Simulation summary

ordered GeS0.5Te0.5 (R3m, no. 160), Bi-for-Te substitution, dopant: Bi, 14.3% by GGA-PBEsol → lattice parameter along the a axis 3.955 Å, c lattice constant 19.96 Å, average nearest-neighbor distance at the 6-coordinate dopant site 2.917 Å, relative change in mean atomic volume 0.476 %
La2PbSnO6 (R3, no. 146), P-for-O substitution (3-fold site), on 1 of 24 sublattice sites by r²SCAN → lattice parameter along the a axis 6.085 Å, c lattice constant 15.67 Å, average distance from the impurity site to its closest neighbour 2.491 Å, relative change in mean atomic volume 1.863 %
Sc2Rh4Cu2B (I4/mmm, no. 139), Al-for-B substitution, on 1 of 4 sublattice sites by r²SCAN → lattice parameter along the a axis 5.783 Å, c lattice constant 7.536 Å, average nearest-neighbor distance at the 6-coordinate dopant site 2.284 Å, relative change in mean atomic volume 3.009 %
perovskite ZnGeO3 (Pnma, no. 62), Si-for-Zn substitution, on 1 of 8 sublattice sites by r²SCAN → lattice parameter along the a axis 5.152 Å, b-axis length 7.374 Å, c lattice constant 5.008 Å, average nearest-neighbor distance at the 4-coordinate dopant site 1.951 Å, relative change in mean atomic volume 2.668 %
Ti6Co5 (Cmmm, no. 65) by GGA-PBEsol → lattice parameter along the a axis 4.105 Å, b-axis length 12.31 Å, c lattice constant 5.829 Å
HfGa2-type TiAl2, Mn-for-Al substitution (next to 8 Al and 4 Ti), on 1 of 16 sublattice sites by GGA-PBEsol → lattice parameter along the a axis 3.921 Å, c lattice constant 23.99 Å, average nearest-neighbor distance at the 12-coordinate dopant site 2.748 Å, relative change in mean atomic volume -1.193 %
YPd7 (Fm-3m, no. 225) by r²SCAN → lattice parameter along the a axis 7.995 Å
Rb2HOBr (P2_1/m, no. 11) by HSE06 → lattice parameter along the a axis 7.077 Å, b-axis length 4.491 Å, c lattice constant 8.990 Å, mass per unit volume 3.276 g/cc, ⟨dNN⟩ 2.158 Å, cell angle beta (conventional cell) 108.1 ° [experiment: a = 6.918, b = 4.483, c = 8.85 Å (single crystal, single-crystal X-ray diffraction, on the paper's own axes)]
Sc2N (P6_3mc, no. 186) by r²SCAN → lattice parameter along the a axis 3.226 Å, c lattice constant 10.70 Å, mass per unit volume 3.580 g/cc, ⟨dNN⟩ 2.218 Å, shortest interatomic distance d_min 2.204 Å
PtN2O2 (R-3m, no. 166), Pd-for-Pt substitution, on 1 of 7 sublattice sites by r²SCAN+rVV10 → lattice parameter along the a axis 3.126 Å, average nearest-neighbor distance at the 6-coordinate dopant site 2.028 Å, relative change in mean atomic volume -0.151 %
Mg2ZrFeRh4 (P4/mmm, no. 123) by GGA-PBEsol → lattice parameter along the a axis 4.363 Å, c lattice constant 6.215 Å, mass per unit volume 8.523 g/cc, ⟨dNN⟩ 2.657 Å, Zr–neighbour distance averaged over the 8 closest atoms 2.722 Å
Mn3Ga (P6_3/mmc, no. 194) by GGA-PBEsol (remark: not the ground state) → lattice parameter along the a axis 5.063 Å, c lattice constant 4.085 Å, mass per unit volume 8.589 g/cc, ⟨dNN⟩ 2.449 Å, shortest interatomic distance d_min 2.421 Å [experiment: Mn3Ga (tetragonal, I4/mmm): density = 7184 kg/m³ (300 K, from X-ray cell)]